Computed values

hexagonal Mg4PBr5 (P-62m) by DFT-PBE => lowest optical phonon at the zone centre (negative if imaginary) 46.27 cm⁻¹, mean electronic relative permittivity 3.778, long-wavelength refractive index (mean over directions) 1.944, birefringence (extraordinary less ordinary index) 0.131
CuAl2-type Zr2Ni, -1.6% biaxial strain in the (001) plane by DFT-PBE => density of states within about 0.2 eV of the Fermi level 1.036 states/eV per atom, energy relative to the unstrained cell 5.622 meV/atom, mean in-plane stress, positive in tension -3.005 GPa
monoclinic ZrSiO4 (P2/c), at 8 GPa by DFT-PBEsol => electron effective mass 1.55 m_e
trigonal strontium zinc arsenide SrZn2As2 (P-3m1) by DFT-PBE => lattice constant a 4.263 Å, lattice constant c 7.318 Å, density 5.309 g/cm³, mean distance to the nearest neighbour 2.686 Å [measured: a = 4.223, c = 7.268 Å (powder X-ray diffraction)]
monoclinic hafnium zirconium titanium nitride HfZr2Ti3N6 (Cm), +3% biaxial strain in the (001) plane by DFT-PBEsol => volume 11.0 Å³/atom
cubic intermetallic PbLi2Sn (Fm-3m) by DFT-PBE (remark: without LO-TO splitting) => highest zone-center phonon 256 cm-1
spinel ZnCr2S4 (Fd-3m) by optB88-vdW => largest spin moment on one atom 2.870 μB
SnSiO4 (Pmma) by DFT (r2SCAN) => electron effective mass 0.55 m_e
tetragonal hafnium zirconium oxide HfZr3O8 (P-4m2) by PBE0@PBE => calculated smallest direct gap 6.899 eV
trigonal platinum sulfide PtS2 (P-3m1) by DFT (LDA) => volume 16.7 Å³/atom [measured: volume = 18.26 Å³/atom (diffraction)]
ReO3-type AlF3, -1% biaxial strain in the (001) plane by WC => energy relative to the unstrained cell 2.684 meV/atom, mean in-plane stress, positive in tension -3.582 GPa
orthorhombic SnGeO4 (Pnc2), +3% biaxial strain in the (001) plane by PBE0@PBE => calculated smallest direct gap 3.215 eV